Compound & Symmetry & System & Theory & Remark & Result & experimental value \\
\hline
Ge5Si3 & Amm2 & neutral Si interstitial, 48-atom cell & HSE & - & calculated largest spacing between adjacent energy levels near the Fermi level 0.609 eV; calculated energy of the lowest unoccupied state relative to the highest occupied state 0.609 eV & - \\
half-Heusler HfIrSb & F-43m & Y substituting for Hf, 1 in 16 & HSE & - & calculated largest spacing between adjacent energy levels near the Fermi level 1.606 eV; calculated energy of the lowest unoccupied state relative to the highest occupied state 0.000 eV & - \\
Ga6PAs5 & P31m, no. 157 & neutral Ga vacancy (site 3 of 3), periodic cell with 36 atoms & sX-LDA & - & calculated largest spacing between adjacent energy levels near the Fermi level 0.621 eV; total spin magnetic moment of the cell 1 μB; maximum spin magnetic moment on a single atom 0.137 μB & - \\
ThNAt & P4/nmm & C substituting for N, 1 in 8 & HSE06+D3(BJ) & - & calculated largest spacing between adjacent energy levels near the Fermi level 2.515 eV; calculated energy of the lowest unoccupied state relative to the highest occupied state 0.000 eV; total spin magnetic moment of the cell 1 μB; maximum spin magnetic moment on a single atom 0.493 μB & - \\
NbVO5 & Pnma & Zr substituting for Nb, 1 in 4 & r2SCANh & - & calculated largest spacing between adjacent energy levels near the Fermi level 1.732 eV; calculated energy of the lowest unoccupied state relative to the highest occupied state 0.000 eV; maximum spin magnetic moment on a single atom 0.239 μB & - \\
chalcopyrite InCuS2 & - & As incorporated on the Cu sublattice, substitution level 1/8 & r2SCAN+D4 & - & calculated largest spacing between adjacent energy levels near the Fermi level 0.572 eV; calculated energy of the lowest unoccupied state relative to the highest occupied state 0.572 eV & undoped InCuS2 (chalcopyrite, I-42d): band gap 1.54 eV \\
TlMgO6I & P312, no. 149 & - & B3LYP & - & calculated largest spacing between adjacent energy levels near the Fermi level 2.242 eV; calculated energy of the lowest unoccupied state relative to the highest occupied state 2.242 eV & - \\
Y3Sc4InN8 & P-4m2 & - & DD-r2SCANH & - & calculated largest spacing between adjacent energy levels near the Fermi level 1.403 eV; calculated energy of the lowest unoccupied state relative to the highest occupied state 1.403 eV & - \\
Cd5Hg3Se4Te4 & Pm & Zn substituting for Hg (site 1 of 3), 1 in 6 & HSE & - & calculated largest spacing between adjacent energy levels near the Fermi level 0.693 eV; calculated energy of the lowest unoccupied state relative to the highest occupied state 0.693 eV & - \\
YClBr2 & C2/m, no. 12 & Te incorporated on the Br sublattice, substitution level 1/16 & RS-DDH & doubtful & calculated largest spacing between adjacent energy levels near the Fermi level 3.143 eV & - \\
ordered GaSe0.5S0.5 & - & sheet & HISS & - & calculated largest spacing between adjacent energy levels near the Fermi level 3.374 eV; calculated energy of the lowest unoccupied state relative to the highest occupied state 3.374 eV & - \\
Pb7SSe5Te & Cm & - & GGA-PBEsol & - & calculated largest spacing between adjacent energy levels near the Fermi level 0.238 eV; calculated energy of the lowest unoccupied state relative to the highest occupied state 0.238 eV & - \\
PbN3Br & Pnma, no. 62 & O incorporated on the N sublattice (site 3 of 3), substitution level 1/24 & r2SCAN+rVV10 & - & calculated largest spacing between adjacent energy levels near the Fermi level 2.675 eV; calculated energy of the lowest unoccupied state relative to the highest occupied state 0.000 eV & - \\
ordered In0.5Ga0.5As & P-4m2, no. 115 & - & GW (G0W0 from HSE06) & - & calculated largest spacing between adjacent energy levels near the Fermi level 0.807 eV; calculated energy of the lowest unoccupied state relative to the highest occupied state 0.807 eV & In0.5Ga0.5As (alloy, F-43m): band gap 0.72 eV (polycrystal, 300 K, direct, n = 5e16 to 2.5e18 cm-3, photoconductivity) \\
Y2CaSe4 & P2/m, no. 10 & Te incorporated on the Se sublattice (5-fold site), substitution level 1/16 & DD-RSH-CAM & - & calculated largest spacing between adjacent energy levels near the Fermi level 2.373 eV; calculated energy of the lowest unoccupied state relative to the highest occupied state 2.373 eV & - \\
RbCu2VS4 & Ama2 & - & DSH & - & calculated largest spacing between adjacent energy levels near the Fermi level 3.345 eV; calculated energy of the lowest unoccupied state relative to the highest occupied state 3.345 eV & band gap 1.45 eV (optical measurement) \\
Ag3ScAs2O8 & C2/m, no. 12 & N incorporated on the O sublattice (site 1 of 3), substitution level 1/16 & MN15 & doubtful: the step to a band edge, which was taken from another method's bands, may not hold here & calculated largest spacing between adjacent energy levels near the Fermi level 4.164 eV; calculated energy of the lowest unoccupied state relative to the highest occupied state 4.164 eV & - \\
Cs2Pt3S4 & Fmmm & neutral S vacancy, 36-atom cell & HSE & - & calculated largest spacing between adjacent energy levels near the Fermi level 2.132 eV; calculated energy of the lowest unoccupied state relative to the highest occupied state 2.132 eV & - \\
PbSnS2 & P-1 & Au substituting for Sn, 1 in 8 & r²SCAN & doubtful: the cells may differ in a second way, such as a distortion that only some of them made, so their differences needn't come from the stated change & calculated largest spacing between adjacent energy levels near the Fermi level 0.642 eV & undoped PbSnS2 (Pnma): optical gap 1.05 eV \\
Cd4Mg4Se5Te3 & Pm, no. 6 & - & TASK & - & calculated largest spacing between adjacent energy levels near the Fermi level 2.524 eV; calculated energy of the lowest unoccupied state relative to the highest occupied state 2.524 eV & - \\
Ag2O3 & Fdd2, no. 43 & Al incorporated on the Ag sublattice, substitution level 1/12 & HSE & - & calculated largest spacing between adjacent energy levels near the Fermi level 1.413 eV; calculated energy of the lowest unoccupied state relative to the highest occupied state 1.413 eV & - \\
SnIn5Sb3Te & P1, no. 1 & neutral Sb vacancy (site 1 of 3), periodic cell with 30 atoms & HSE & - & calculated largest spacing between adjacent energy levels near the Fermi level 0.314 eV; calculated energy of the lowest unoccupied state relative to the highest occupied state 0.000 eV & - \\
Mg2AgF5 & Cmcm & - & GGA-PBEsol & - & calculated largest spacing between adjacent energy levels near the Fermi level 2.082 eV; calculated energy of the lowest unoccupied state relative to the highest occupied state 2.082 eV & - \\
thortveitite-type In2Ge2O7 & C2/m & - & mTASK & - & calculated largest spacing between adjacent energy levels near the Fermi level 3.983 eV; calculated energy of the lowest unoccupied state relative to the highest occupied state 3.983 eV & band gap 4.43 eV \\